Simulation summary

Task: estimate the PBEsol result for In2GaAlO6 [R3].
Answer: computed smallest direct gap 2.298 eV

Q: What does GW (G0W0 from PBE) give for orthorhombic BN [Fmm2]?
A: The computed smallest direct gap is 6.226 eV.
Experiment gives BN (hexagonal (layered), P63/mmc) a smallest direct gap of 6.42 eV (film, 300 K, photocurrent excitation spectroscopy).

Q: What does PBE give for a two-dimensional crystal of OPb?
A: The computed smallest direct gap is 2.508 eV.

Q: What does HSE06@PBE give for trigonal ordered Sn0.25Ge0.25Si0.5O2 [P3] (external pressure of 2 GPa)?
A: The computed smallest direct gap is 5.003 eV.

Task: estimate the HSE06@PBE result for a sheet of NbReS4 (+0.8% biaxial strain in its plane).
Answer: computed smallest direct gap 1.917 eV

Task: estimate the GW (G0W0 from PBE) result for MoSeTe [P-6m2].
Answer: computed smallest direct gap 0.933 eV

Q: What does HSEsol give for sulvanite-type Cu3NbS4 (+1% [001] uniaxial strain)?
A: The computed smallest direct gap is 3.147 eV.

Task: estimate the GW (G0W0 from LDA) result for cubic BaSnO3 [Pm-3m].
Answer: computed smallest direct gap 2.911 eV
Experimentally, it has a smallest direct gap of 3.5 eV (single crystal, onset of direct absorption, approximate, ellipsometry).

Task: estimate the HSE06@PBE result for hexagonal PbTe [P63/mmc].
Answer: computed smallest direct gap 1.464 eV
In the lab, PbTe (rocksalt, Fm-3m) shows a smallest direct gap of 0.32 eV (300 K).

Q: What does GW (G0W0 from LDA) give for KNbO3 [Pm-3m] (+2% biaxial strain in the (001) plane)?
A: The computed smallest direct gap is 3.180 eV.

Task: estimate the GW (G0W0 from PBEsol) result for ZrSiO4 [Cmmm].
Answer: computed smallest direct gap 3.242 eV

Task: estimate the HSE06 result for Cd2SSe [P-6m2].
Answer: computed smallest direct gap 1.175 eV

Q: What does PBE give for Hf2Zr4Ni3Pt3Ge6 [P-4m2] (+1.5% shear strain between [100] and [001])?
A: The computed smallest direct gap is 0.456 eV.

Task: estimate the HSE06@PBE result for CsSrI3 [Pm-3m].
Answer: computed smallest direct gap 4.745 eV

Task: estimate the HSE03 result for CuPt-ordered InP0.5As0.5 [R3m] ((0001) biaxial strain, ε = -1.5%).
Answer: computed smallest direct gap 0.523 eV

Q: What does PBE+D3 give for InGaAlSb3 [Imm2] (remark: doubtful: the gap is so narrow that the bands may be crossed or inverted)?
A: The computed smallest direct gap is 0.099 eV.

Task: estimate the HSE06+SOC result for rock-salt TeYb.
Answer: computed smallest direct gap 1.060 eV

Task: estimate the HSE06@PBE result for trigonal ordered Mg0.25Zn0.75O [P3m1].
Answer: computed smallest direct gap 2.980 eV
As measured, Mg0.25Zn0.75O (alloy, wurtzite, P63mc) has a band gap of 3.8 eV (film, 300 K, optical absorption).

Q: What does PBE give for hexagonal K3P [P63/mmc]?
A: The computed smallest direct gap is 0.321 eV.

Task: estimate the HSE06@PBE result for cubic Cs2I6LiSb [Fm-3m] ((001) biaxial strain, ε = +1.5%).
Answer: computed smallest direct gap 2.873 eV

Q: What does vdW-DF-cx give for monoclinic ordered GeS0.25Se0.75 [Pm]?
A: The computed smallest direct gap is 0.972 eV.

Task: estimate the GFN1-xTB (tight binding) result for monoclinic GeSi2 [C2/m] ((001) biaxial strain, ε = -3%) (remark: doubtful: the gap is so narrow that the bands may be crossed or inverted).
Answer: computed smallest direct gap 0.376 eV

Task: estimate the PBE result for Zn2SSe [P3m1].
Answer: computed smallest direct gap 1.518 eV

Task: estimate the LDA result for orthorhombic MgO5TiZr [Amm2] (under +4.5% shear between [100] and [010]).
Answer: computed smallest direct gap 3.058 eV

Task: estimate the HSE06@PBE result for CsCl-type AuCs (external pressure of 1 GPa).
Answer: computed smallest direct gap 1.605 eV

Q: What does LDA give for spinel N4Sn3 [Fd-3m]?
A: The computed smallest direct gap is 0.687 eV.
Experimentally, it has a band gap of 1.6 eV (γ, spinel, direct, approximate).

Task: estimate the vdW-DF result for WMoSeTe3 [P3m1].
Answer: computed smallest direct gap 1.047 eV

Task: estimate the GFN1-xTB (tight binding) result for anatase O2Ti [I41/amd].
Answer: computed smallest direct gap 1.776 eV
Experiment gives it a smallest direct gap of 3.5 eV (anatase).

Q: What does PBE0@PBE give for a sheet of GeBi2SeTe3?
A: The computed smallest direct gap is 2.017 eV.

Q: What does HSE06 give for SrTiO3 [R3m]?
A: The computed smallest direct gap is 4.120 eV.
Measurements on SrTiO3 (cubic perovskite) find a smallest direct gap of 3.75 eV (Γ-Γ).

Q: What does HSE06 give for cubic CaO3Ti [Pm-3m]?
A: The computed smallest direct gap is 3.781 eV.
Experiment gives CaO3Ti (orthorhombic perovskite, Pnma) a smallest direct gap of 3.5 eV (Gamma-Gamma, approximate).

Task: estimate the PBEsol result for orthorhombic O6Sr2TaY [Amm2] (lattice fixed to that of Sr2ScTaO6).
Answer: computed smallest direct gap 0.349 eV
In the lab, unstrained O6Sr2TaY (P21/c) shows a band gap of 4.7 eV (powder, diffuse reflectance).